Within r²SCAN, orthorhombic BCuF6Li in Ama2 is found to have a formation energy of -2.7 eV/atom.

In the lab, SnBr2 (Pnma) shows a band gap of 3.4 eV. Within HSE06, orthorhombic tin(II) bromide in Pnma is found to have a calculated band gap of 3.4 eV.

Within r2SCAN+rVV10, trigonal KMo2O8V in P-3m1 (remark: the magnetic order is undecided) is found to have a largest atomic moment of 1.37 μB and a magnetisation of 0.00 T.

YPtAs in P63/mmc was studied in r²SCAN, where its formation energy equals -1.4 eV/atom.

Cs2TeF6 in Fm-3m was studied in PBE, where its density equals 3.82 g/cm³, its energy above competing phases equals 11 meV/atom and its cohesive energy equals 3.66 eV/atom.

In the lab, LiAsO3 (C2/c) shows a density of 3.66 g/cm³ (single crystal, pycnometry). Within r2SCANh, ilmenite-type lithium metaarsenate is found to have a calculated least direct gap of 5.97 eV, a density of 4.60 g/cm³ and an energy above competing phases of -35 meV/atom.

Experiment gives FeMgO6Si2 (hypersthene, Pbca) a formation enthalpy of -658.6 kcal/mol. Within r2SCAN+U, clinopyroxene FeMgO6Si2 in C2/c is found to have a formation energy of -2.8 eV/atom.

Within an optimally tuned hybrid (PBE-based), monoclinic PdSe5Si2 in Cm is found to have a tuned share of exact exchange at short range of 34.3 % and a spread of the Wannier function that it's tuned on of 2.42 Å².

Within r2SCAN, Reuss's bound at 300 K, trigonal C6FeMg2N6 in P-31m is found to have a Reuss bulk modulus at 300 K by r2SCAN of 67.8 GPa.

Within HSEsol, NaCd2GaTe4 in I-4m2 is found to have a magnetic moment of 0.0 μB/atom.

tetragonal ordered Hg0.2Zn0.8S in I-4 was studied in r2SCAN+rVV10, where its volume equals 20 Å³/atom.

Within r2SCAN+U+rVV10, monoclinic AuF8K2Mn in C2/m (remark: the magnetic order is undecided) is found to have a largest atomic moment of 3.24 μB, a magnetisation of 0.24 T and a lead of parallel spins over the best other order of 0.0 meV per magnetic atom.

tetragonal Cu10Ir5Ru2Ta3 in P4/mmm was studied in PBE, where its formation energy equals -0.2 eV/atom.

monoclinic Cl5O5Ta3 in Cm was studied in the learned potential PET-MAD, at its own relaxed structure and not DFT's, where its volume, as a learned potential alone relaxes it equals 22.33 Å³ per atom, its formation energy, as a learned potential alone relaxes it equals -2.337 eV per atom and its energy above rivals, as a learned potential alone relaxes it equals 79 meV per atom.

Within PBE, LaBi3O2S4 in Pmma is found to have a density of 6.68 g/cm³ and a cohesive energy of 4.24 eV/atom.

orthorhombic CuEuLuSe3 in Cmcm was studied in r2SCAN+rVV10, where its formation energy equals -1.7 eV/atom.

Sm2CoMnO6 in P21/c was studied in r2SCAN+U, where its formation energy equals -2.8 eV/atom.

tetragonal Ca2N2Zn in I4/mmm was studied in r²SCAN, where its density equals 3.61 g/cm³, its energy above competing phases equals -120 meV/atom and its cohesive energy equals 3.91 eV/atom.

As measured, LiBeAs (P4/nmm) has a volume of 14.57 Å³/atom (diffraction). LiBeAs in R3m was studied in r²SCAN, where its volume equals 14 Å³/atom.

Within r²SCAN, Zr5Sn3P in P63/mcm is found to have a volume of 21 Å³/atom.

Within r2SCAN+rVV10, Ca(ClO4)2 in C2/c is found to have a calculated band gap of 6.5 eV.

Within r²SCAN, GdRu2AlC in Cmcm is found to have a magnetic moment of 0.0 μB/atom.

orthorhombic CoCs2F6V in Pmma was studied in r²SCAN, where its density equals 4.50 g/cm³, its energy above competing phases equals 126 meV/atom and its cohesive energy equals 4.41 eV/atom.

Experiment gives Si2ON2 (Cmc21) a volume of 11.76 Å³/atom (diffraction). Within r²SCAN, Si2ON2 in R3 is found to have a volume of 16 Å³/atom.